Formula; Space group; System; Method; Mean atomic volume [A^3/atom]; measured
HfGeO4; I41/a, #88; -; SevenNet-l3i5 (machine-learned potential); 11; volume = 10.34 Å³/atom (diffraction)
Hg3BeTe4; I-42m, #121; -; PBE0; 31; -
CSe2; Pnma, #62; -; PET-MAD-S 1.6+D3(BJ) (machine-learned potential); 29; -
Pd3Co; R-3m, #166; at 10 GPa; MEAM (force field); 13; -